Computed values

* ordered AgBr0.5I0.5, isolated sheet, two layers, turned 180°, I over Ag: rev-vdW-DF2 (remark: doubtful) valence band maximum below the vacuum level 6.24 eV
* HfTiGe (space group P4/mbm), 1 + 1 superlattice: PET-OMat-S (machine-learned potential) atomic volume 18.0 Å3/atom
* ordered Sn0.5Ge0.5Se2 (space group P222_1), 4 + 4 superlattice: DD-PBE0 strong-absorption edge at α = 10 × 10⁴ cm⁻¹ 2.708 eV, optical reflectance for 589 nm light 23.85 %, optical constant n at 589 nm 2.909, absorption index k at 589 nm 0.000, optical constant n at 193 nm 1.783, absorption index k at 193 nm 1.692
* AlPd2 (space group I4/mcm): MACE-MPA-0 (machine-learned potential) atomic volume 15.4 Å3/atom
* wurtzite-derived N3SbZn2: r²SCAN atomic volume 13.0 Å3/atom
* AlCu2GaN2Sr2 (space group P4mm), 1 + 1 superlattice: r²SCAN density ρ 5.156 g/cm³, mean nearest-neighbor separation 2.182 Å, lattice parameter a 3.775 Å, c-axis lattice parameter 9.651 Å, mean nearest-neighbour distance of Ga 1.830 Å, mean nearest-neighbour distance of Al 1.783 Å
* AgO (space group C2/m): r2SCAN+D3(BJ) atomic volume 13.0 Å3/atom; vs experiment: AgO (C2/c): volume = 13.33 Å³/atom (diffraction)
* C3N6ScY (space group P2_1/m), 2 + 2 superlattice: r²SCAN strong-absorption edge at α = 10 × 10⁴ cm⁻¹ 3.558 eV, optical reflectance for 589 nm light 17.04 %, optical constant n at 589 nm 2.406, absorption index k at 589 nm 0.000, optical constant n at 193 nm 1.949, absorption index k at 193 nm 1.185